Cu₂NiFeO₄ (P2/m, monoclinic)
functional: DFT (r2SCAN)
average volume per atom: 10.8 Å3/atom

EuRhAs (Pnma, orthorhombic)
functional: DFT (r2SCAN)
average volume per atom: 19.8 Å3/atom

RbSrPa₂O₆ (P2₁/m, monoclinic)
functional: DFT (r2SCAN)
average volume per atom: 16.6 Å3/atom

Cs₇V₂I₇Br₄ (C2/m, monoclinic)
functional: r2SCAN+U
average volume per atom: 48.2 Å3/atom

ilmenite-type zinc tin trioxide
functional: r2SCANh
average volume per atom: 11.3 Å3/atom

Ca₅Mg₁₂Al₁₂ (I4̄3m, cubic)
functional: DFT (r2SCAN)
average volume per atom: 21.2 Å3/atom

BaGa₂SiS₆ (P1, triclinic)
functional: DFT-PBE
average volume per atom: 23.9 Å3/atom

Co₅O₆ (C2/m, monoclinic)
functional: r2SCAN+U
average volume per atom: 10.1 Å3/atom

Bi2HgTe4 (P63mc)
functional: r2SCAN+rVV10
average volume per atom: 35.4 Å3/atom

beryllium monoxide (P6₃mc, hexagonal)
functional: DFT (r2SCAN)
average volume per atom: 6.8 Å3/atom
experiment: BeO (P42/mnm): volume = 6.97 Å³/atom (diffraction)

As₂PoTe₂ (Pnma, orthorhombic)
functional: r2SCAN+rVV10
average volume per atom: 31.6 Å3/atom

SmPd₂Sb₂ (P4/nmm, tetragonal)
functional: DFT (r2SCAN)
average volume per atom: 22.3 Å3/atom